| Crystal | Symmetry | System | Method | Remark | Result | expt. |
|---|---|---|---|---|---|---|
| Nb3SeO8 | C2/m | - | HSE06+D3(BJ) | - | formation energy -1.71 eV/atom | - |
| TiW₂N₃ | #155 | - | optB88-vdW | doubtful: it includes the strain energy of another functional's geometry | formation energy -0.97 eV/atom | - |
| TaNb₂Sb₃ | #44 | - | HSEsol | - | calculated band gap 0.00 eV | - |
| BeZnSe₂ | #26 | - | r2SCAN+SOC | - | volume 19.8 Å³/atom | - |
| Au₃CuAg₂ | #12 | +3% uniaxial strain along [010], other dimensions held | GGA-PBEsol | - | lowest optical phonon at the zone centre (negative if imaginary) 60.21 cm⁻¹ | - |
| Ca3NBi | P63/mmc | on the lattice of Ca3NSb | HSE | without LO-TO splitting | highest zone-center phonon frequency 615 cm-1 | - |
| HfS3 | P21/m | +1% uniaxial strain along [100] | HSE06+D3 | - | longest distance from S to its first shell of neighbours 2.715 Å; mean transverse strain -0.110 % | - |
| La₂Fe₂AlSiC | #8 | - | HSE | - | calculated band gap 0.00 eV | - |
| ZnGaSnBi₂Sb | #44 | - | LDA | doubtful | density of states within about 0.4 eV of the Fermi level 0.176 states/eV per atom | - |
| magnesium germanium phosphide | #122 | +2.4% uniaxial strain along [001], other dimensions held | LDA | - | energy relative to the unstrained cell 3.142 meV/atom; uniaxial stress, positive in tension 1.995 GPa | - |
| InRhF6 | R-3 | - | r²SCAN | without LO-TO splitting | highest zone-center phonon frequency 603 cm-1 | - |
| InGa₂AlAs₄ | #82 | - | r2SCAN+D3(BJ) | - | calculated band gap 1.05 eV | - |
| Li3BrICl | Cc | -1.5% biaxial strain in the (100) plane | GW (G0W0@r2SCAN) | - | calculated band gap 6.99 eV | - |
| PdGeS₂Se | #12 | - | r2SCAN+rVV10 | - | hole mass (harmonic mean over directions) 1.335 m_e; highest zone-centre vibration of the computed cell 414.5 cm⁻¹ | - |
| In2O3 | C2/m | -1.5% uniaxial strain along [100] | PBE0 | - | volume 12.1 Å³/atom | unstrained In2O3 (R-3c): volume 12.61 Å³/atom (diffraction) |
| PdAuCu | I4mm | - | HSE | doubtful: it includes the strain energy of another functional's geometry | formation energy -0.17 eV/atom | - |
| ZrTiNi₂Ge₄ | #99 | at 15 GPa | HSE | - | density of states within about 0.2 eV of the Fermi level 0.425 states/eV per atom | - |
| half-Heusler TaFeSb | #216 | +2.4% biaxial strain in the (111) plane, other dimensions held | GGA-PBEsol | - | calculated band gap 0.81 eV | unstrained TaFeSb (F-43m): band gap 0.53 eV (room-temperature FTIR reflectance) |
| 2H delafossite cuprous aluminate | - | -1.2% biaxial strain in the (11-20) plane | WC | - | volume 9.8 Å³/atom | unstrained CuAlO2 (P63/mmc): volume 9.99 Å³/atom (diffraction) |
| SrPtSi₃ | #107 | at 5 GPa | HSE | without LO-TO splitting | highest zone-center phonon frequency 402 cm-1 | - |
| CuMn₂InS₄ | #121 | - | HSE | - | calculated band gap 2.40 eV | - |
| InNiSb | #216 | - | PET-OMAD-S (machine-learned potential) | - | bulk modulus 89 GPa | - |
| FeRhCoSi | #216 | -1% uniaxial strain along [001] | r2SCAN+rVV10 | - | volume 12.0 Å³/atom | - |
| HfCuSi₂ | #129 | -2.4% biaxial strain in the (001) plane | optB88-vdW | - | density of states within about 0.2 eV of the Fermi level 0.351 states/eV per atom | - |
| LiLu₂O₃H | #71 | - | GGA-PBEsol | - | mean electron effective mass 0.40 m_e | - |
| Sr2PtSe | R-3m | - | GGA-PBEsol | - | volume 28.9 Å³/atom | - |
| Ta₂AgGa₅ | #123 | - | GGA-PBEsol | - | density of states within about 0.2 eV of the Fermi level 0.462 states/eV per atom; shear modulus (Hill average) 66.06 GPa; Young's modulus (Hill average) 170.8 GPa; elastic constant C11 200.6 GPa; elastic constant C12 133.3 GPa; elastic constant C13 87.66 GPa | - |
| lutetia | #62 | - | r²SCAN | - | highest zone-centre vibration of the computed cell 627.6 cm⁻¹ | - |
| ordered In₀.₅Ga₀.₅S | #31 | - | HLE17 | - | mean electron effective mass 0.35 m_e | - |
| CsCl-type MnPd | - | - | HSE | not the ground state | net magnetic moment 2.43 μB/atom | - |
| MoRu₂Ag | #123 | - | r²SCAN | - | formation energy 0.34 eV/atom | - |
| Pt3Ag5 | R-3m | - | r²SCAN | - | calculated band gap 0.00 eV | - |